Computed values

Cr2AlB in P63/mmc, +0.8% uniaxial strain along [11-20]
functional: DFT (r2SCAN)
average volume per atom: 11 Å^3/atom

tetragonal Ga$_{2}$NbTa$_{2}$ in P4/mbm, at the lattice parameters of Ta$_{2}$NbSi$_{2}$
functional: hybrid DFT (HSE06)
near-Fermi-level density of states (DOS, window half-width ≈ 0.2 eV): 0.273 states/eV per atom

tetragonal AgCuTi$_{4}$ in P4/mmm
functional: EAM (force field)
remark: without LO-TO splitting
highest phonon wavenumber at q = 0 (without LO–TO splitting): 277 1/cm

rhombohedral Sc$_{2}$SeTe$_{2}$ in R-3m, +0.75% shear, axes [1-100] and [11-20]
functional: hybrid DFT (HSE06)
computed lowest direct band-gap energy E$_{dir}$: 1.728 eV

orthorhombic ordered Ba$_{0.5}$Sr$_{0.5}$PtO$_{3}$ in Amm2, at the lattice parameters of BaCaPt$_{2}$O$_{6}$
functional: DFT (r2SCAN)
remark: without LO-TO splitting
highest phonon wavenumber at q = 0 (without LO–TO splitting): 671 1/cm

InAl2N3 in Imm2, +1% biaxial strain in the (010) plane
functional: HSEsol
computed lowest direct band-gap energy E$_{dir}$: 2.927 eV

monoclinic ordered TiS$_{0.5}$Se$_{1.5}$ in Pm
functional: rVV10
remark: without LO-TO splitting
highest phonon wavenumber at q = 0 (without LO–TO splitting): 326 1/cm

cubic InRh$_{2}$Ti in Fm-3m
functional: CHGNet 0.3.0 (machine-learned potential)
remark: without LO-TO splitting
highest phonon wavenumber at q = 0 (without LO–TO splitting): 135 1/cm

tetragonal ordered Mg$_{0.5}$Zn$_{0.5}$Se in I-42d
functional: DFT (r2SCAN)
directionally averaged hole effective mass (harmonic mean): 0.420 m0

CaLa2Te3 in P-3m1
functional: DFT-PBEsol
remark: without LO-TO splitting
highest phonon wavenumber at q = 0 (without LO–TO splitting): 170 1/cm

monoclinic AlIn$_{2}$P$_{2}$As in Cm, at 0.5 GPa
functional: hybrid DFT (HSE06)
computed lowest direct band-gap energy E$_{dir}$: 1.669 eV

cubic BiRhZr in F-43m, biaxial ε$_{∥}$ = -1%, (001) plane
functional: DFT (r2SCAN)
average volume per atom: 22 Å^3/atom

Sc2Se2Te in Immm
functional: DFT-PBEsol
remark: without LO-TO splitting
highest phonon wavenumber at q = 0 (without LO–TO splitting): 253 1/cm

Cu2ZnSnSe4 in I-42m, +2% biaxial strain in the (110) plane
functional: DFT-PBEsol
remark: without LO-TO splitting
highest phonon wavenumber at q = 0 (without LO–TO splitting): 217 1/cm
experiment: unstrained Cu2ZnSnSe4 (I-4): highest zone-centre phonon 236 cm⁻¹ (powder, Raman)

Ba3In2As4 in C2/c
functional: DD-r2SCANH
computed VBM–CBM gap: 1.6 eV

trigonal Mo$_{3}$TiS$_{4}$Te$_{4}$ in P3m1, uniaxial strain ε = -1% along [11-20]
functional: rVV10
remark: without LO-TO splitting
highest phonon wavenumber at q = 0 (without LO–TO splitting): 403 1/cm